formula & space group & case & theory & remark & result & expt. \\
\hline
tetragonal intermetallic TiNbMoAl5 & P4/mmm, tetragonal & - & PET-MAD-S 1.6 (machine-learned potential) & - & energy of formation -0.29 eV/atom & - \\
alpha-magnesium & - & - & DFT (LDA) & - & density of states within about 0.2 eV of the Fermi level 0.397 states/eV per atom; mean Fermi velocity 9.283 10⁵ m/s & - \\
Na2O & Fm-3m & - & PBE+D3 & - & mean electron mass 0.33 m_e & - \\
cubic niobium dihydride (NbH2) & Fm-3m, cubic & on the lattice of VH2 & DFT-PBEsol & - & phonon-limited resistivity at 300 K 6.2 μΩ cm & - \\
CuAu-ordered Ga0.5In0.5Sb & - & - & PET-OMAD-S (machine-learned potential) & without LO-TO splitting & top optical phonon 199 cm-1 & - \\
CaAuSb & F-43m & on the lattice of CaAuBi & DFT-PBEsol & - & mean distance to the nearest neighbour 2.966 Å; mean distance from the Sb site to its 4 nearest neighbours 2.966 Å & - \\
cubic cesium potassium phosphide (CsK2P) & Fm-3m, cubic & - & WC & - & energy of formation -0.20 eV/atom & - \\
SrSi2 & P6/mmm & - & DFT-PBEsol & without LO-TO splitting & top optical phonon 417 cm-1 & - \\
diamond (carbon) & - & -1.6% biaxial strain in the (001) plane & SCC-DFTB (tight binding) & - & hole mass (harmonic mean over directions) 0.427 m_e; energy relative to the unstrained cell 12.17 meV/atom; mean in-plane stress, positive in tension -22.32 GPa & C (diamond, Fd-3m): hole mass = 1.1 m_e (single crystal, 1e+16 carriers per cm³, 300 K, type IIb, p-type, optical) \\
γ-copper(I) bromide & - & at 1 GPa & DFT-PBEsol & - & volume 21.5 Å³/atom & CuBr (F-43m) at ambient pressure: volume = 23.09 Å³/atom (diffraction) \\
zinc-blende gallium phosphide & F-43m, cubic & -1.6% biaxial strain in the (001) plane & DFT-PBE & - & hole mass (harmonic mean over directions) 0.218 m_e; energy relative to the unstrained cell 4.430 meV/atom; mean in-plane stress, positive in tension -2.208 GPa & unstrained GaP (F-43m): hole mass = 0.6 m_e (single value) \\
NaTl-type GaLi & - & -3% biaxial strain in the (001) plane & MACE-MPA-0 (machine-learned potential) & - & energy relative to the unstrained cell 2.438 meV/atom; mean in-plane stress, positive in tension -0.771 GPa & - \\
tetragonal germanium dioxide & - & - & DFT-r2SCAN & - & calculated smallest direct gap 2.278 eV & band gap = 4.68 eV (rutile) \\
wurtzite beryllium oxide & - & - & WC & - & mean electron mass 0.54 m_e & - \\
tetragonal intermetallic W3Re & P4_2/mmc, tetragonal & - & DFT-PBEsol & - & density 19.61 g/cm³; mean distance to the nearest neighbour 2.571 Å; lattice constant a 4.983 Å; lattice constant c 5.032 Å; mean distance from the Re site to its 14 nearest neighbours 2.904 Å & - \\
tetragonal SiS2 & I-42d & - & DFT-PBEsol & - & volume 21.7 Å³/atom & volume = 21.34 Å³/atom (diffraction) \\